compound  space group  case  measured  theory  V/N [Å^3/atom]
Li3AgSn2O6  P21  -  -  r²SCAN  13.5
ilmenite LiNbO3  -  -2% equibiaxial strain in (11-20)  unstrained LiNbO3 (R-3): volume = 11.26 Å³/atom (diffraction)  r²SCAN  10.8
YGaO2S  P4mm  -  -  DFT-LDA  15.0
Ge3Si  P-4m2  -  -  PET-MAD-S 1.6+D3(BJ) (machine-learned potential)  21.8